Simulation summary

TaCr$_2$MoN$_4$ (Pmm2, No. 25) was studied in PBEsol, where its density of states within about 0.2 eV of the Fermi level equals 0.479 states/eV per atom. VRu$_2$O$_6$ (C2/c, No. 15) was studied in r2SCAN, where its net moment equals 0.16 μB/atom. GeSi3O8 (P3) (at 6 GPa) was studied in r2SCAN, where its volume equals 14.3 Å³/atom. Within PBEsol, LiWO2 (R-3m) is found to have a volume of 8.9 Å³/atom. BaSrHf2O6 (Imm2) (at 5 GPa) was studied in PBEsol, where its volume equals 13.5 Å³/atom. A 2D sheet of ordered In$_{0.5}$Ga$_{0.5}$Se was studied in PBE+D3(BJ) (remark: without LO-TO splitting), where its top optical phonon equals 278 cm-1. Pb$_3$GeSe$_4$ (P4/mmm, No. 123) was studied in LDA, where its elastic constant C44 equals 20.39 GPa, its Poisson's ratio (Hill average) equals 0.255, its longitudinal speed of sound in a polycrystal equals 3.643 km/s, its transverse speed of sound in a polycrystal equals 2.091 km/s and its elastic Debye temperature equals 234.4 K. Experiment gives CdS (F-43m) a band gap of 2.42 eV (sphalerite, 298 K). hawleyite (cadmium monosulfide) was studied in GW (G₀W₀@PBEsol), where its calculated band gap equals 1.87 eV. Experiment gives unstrained GaAs (sphalerite, F-43m) a band gap of 1.43 eV (at Γ). zinc blende gallium monoarsenide (biaxially strained by -2.4% in the (001) plane) was studied in HSE06@PBE, where its calculated smallest direct gap equals 1.004 eV. Within PBEsol, B2 CuPd (biaxially strained by +2% in the (001) plane) is found to have a lowest optical phonon at the zone centre (negative if imaginary) of 209.8 cm⁻¹. layered perovskite Sr2RuO4 (I4/mmm) (+1% uniaxial strain along [100]) was studied in PET-OMat-S (machine-learned potential), where its energy relative to the unstrained cell equals 0.626 meV/atom and its uniaxial stress, positive in tension equals 1.531 GPa. Within r2SCAN, Ba$_5$Ni$_4$NO$_{13}$ (Pm, No. 6) is found to have a net moment of 0.22 μB/atom. Rb3ZnCl5 (I4/mcm) was studied in PET-OMat-S (machine-learned potential), where its elastic constant C44 equals 9.21 GPa. KIn$_2$Cl$_3$ (Immm, No. 71) was studied in r2SCAN, where its energy of formation equals -1.35 eV/atom. Experimentally, unstrained PdPb2 (I4/mcm) has a volume of 22.95 Å³/atom (diffraction). Within PET-OMat-S (machine-learned potential), PdPb$_2$ (I4/mcm, No. 140) (+3% [001] uniaxial strain) is found to have a volume of 24.8 Å³/atom. Within PBEsol, ZnSe2 (Pa-3) (on the lattice of CdSe2) is found to have an elastic constant C11 of 13.20 GPa, an elastic constant C12 of 30.70 GPa and an elastic constant C44 of 28.95 GPa.